DFT results

## Ca2TiRh3 [R-3m], +1.2% biaxial strain in the (11-20) plane
PET-MAD-S 1.6 (machine-learned potential) results
energy relative to the unstrained cell: 3.281 meV/atom
mean in-plane stress, positive in tension: 2.393 GPa

## tantalum aluminum carbide Ta5Al2C3 [R-3m]
r²SCAN results
lattice constant a: 3.086 Å
lattice constant c: 49.71 Å
density: 12.09 g/cm³
mean distance to the nearest neighbour: 2.320 Å

## lead zinc technetium oxide Pb2ZnTcO6 [I4/m]
GGA-PBEsol results
remark: doubtful: a missing or small moment may come from starting with too little spin, or none
density of states within about 0.2 eV of the Fermi level: 0.449 states/eV per atom

## strontium iridium boride SrIr2B2 [Fddd], under biaxial strain of +3% in the (001) plane
OFR2 results
density of states within about 0.2 eV of the Fermi level: 0.217 states/eV per atom

## α-tetrathiafulvalene (C6H4S4), under biaxial strain of +1% in the (001) plane
r2SCAN+D4 results
hole mass (harmonic mean over directions): 2.270 m_e
energy relative to the unstrained cell: 0.178 meV/atom
mean in-plane stress, positive in tension: 0.202 GPa

## strontium lead hafnium oxide SrPbHf2O6 [Imm2], under biaxial strain of +0.75% in the (100) plane
r²SCAN results
median energy of the optical transitions: 7.504 eV
energy relative to the unstrained cell: 1.510 meV/atom
mean in-plane stress, positive in tension: 2.549 GPa

## HgMn3Se3Te [P3m1]
GGA-PBEsol results
remark: not the ground state
lowest optical phonon at the zone centre (negative if imaginary): 21.16 cm⁻¹

## Zr3Ta4C7 [R3m]
MACE-MPA-0 (machine-learned potential) results
formation energy: -0.8 eV per atom

## HgMg3Se3Te [P3m1]
GGA-PBEsol results
elastic Debye temperature: 185.5 K

## InAlTe2 [Cm], -1.5% uniaxial strain along [100]
SevenNet-l3i5 (machine-learned potential) results
volume: 33 Å³ per atom

## AgPd2Zn [P4/mmm], started as P4/mmm
HSE results
formation energy: -0.5 eV per atom

## plutonium ruthenium silicide PuRu2Si2 [Fmmm], biaxially strained by +3.6% in the (001) plane, cell otherwise fixed
GGA-PBEsol results
remark: not the ground state
net magnetic moment: 0.0 μB per atom

## MoGe2 [Pnma]
HSE results
formation energy: -0.2 eV per atom

## magnesium lead zinc telluride Mg2PbZnTe4 [Pm], +0.5% [100] uniaxial strain
evGW0@r2SCAN results
calculated band gap: 1.4 eV

## In3Ga3AsSb5 [Pmm2]
TPSS results
density of states within about 0.4 eV of the Fermi level: 0.400 states/eV per atom

## intermetallic Zr4Pd5In [P4/mmm], +1% [110] uniaxial strain
r²SCAN results
calculated band gap: 0.0 eV

## rhenium cobalt germanide ReCoGe [P-62m]
HSE results
density of states within about 0.2 eV of the Fermi level: 0.270 states/eV per atom
spin polarisation near the Fermi level: 32.86 %
largest spin moment on one atom: 1.495 μB

## lithium bismuth oxide LiBiO2 [P4/nmm]
r2SCAN+D3(BJ) results
formation energy: -1.6 eV per atom

## MnCo5Tl6 [Cmmm], +1% biaxial strain in the (001) plane
HSE results
calculated band gap: 0.0 eV

## ZrTaTi2V2Ru2 [P-4m2]
HSEsol results
volume: 16 Å³ per atom

## Ba4Rh2Au2CN [I4/mmm]
OFR2 results
density of states within about 0.2 eV of the Fermi level: 0.339 states/eV per atom

## Sr4Ca2SnGeSe8 [C2/m], +3.6% shear, axes [001] and [010]
r²SCAN results
remark: doubtful
mean electron effective mass: 0.33 electron masses

## Mn3Pt [Pm-3m]
r²SCAN results
remark: not the ground state
density of states within about 0.2 eV of the Fermi level: 0.751 states/eV per atom
mean Fermi velocity: 3.376 10⁵ m/s
spin polarisation near the Fermi level: -61.86 %
largest spin moment on one atom: 3.929 μB
experiment: ordered moment = 3 μB (for Mn, give or take 0.3, at 77 K, by neutron diffraction, on a powder)

## Mg4ZnSeTe4 [I-4m2], lattice parameters set to Cd4ZnSeTe4 values
HSE results
calculated band gap: 2.6 eV

## indium scandium aluminum nitride InScAl2N4 [P3m1], lattice parameters set to InGaAl2N4 values
HSE results
calculated smallest direct gap: 2.852 eV

## Sn3Bi6SbAs2 [C2/m]
HSE results
calculated band gap: 0.0 eV

## Zr4Ta2SiC4 [C2/m], at p = 2 GPa
r2SCAN+SOC results
density of states within about 0.4 eV of the Fermi level: 0.313 states/eV per atom

## body-centered cubic SF6, at p = 6 GPa
rev-vdW-DF2 results
volume: 11 Å³ per atom
experiment: SF6 (C2/m) at ambient pressure: volume = 12.64 Å³/atom (diffraction)

## low-temperature orthorhombic La2NiO4, at p = 2.5 GPa
PBEsol+DMFT results
largest lasting moment of a d shell in the paramagnet: 1.789 μB
largest instantaneous moment of a d shell: 1.855 μB

## AlBN2 [P-4m2], biaxially strained by +3% in the (110) plane, cell otherwise fixed
GGA-PBEsol results
hole mass (harmonic mean over directions): 0.809 m_e
energy relative to the unstrained cell: 26.77 meV/atom
mean in-plane stress, positive in tension: 17.09 GPa

## barium strontium manganese oxide Ba3SrMn2O6 [C2], lattice parameters set to Ba3SrCu2O6 values
HSE results
largest spin moment on one atom: 3.869 μB

## iron cobalt gallium germanide Fe8Co4GaGe3 [P-43m]
HISS results
net magnetic moment: 1.9 μB per atom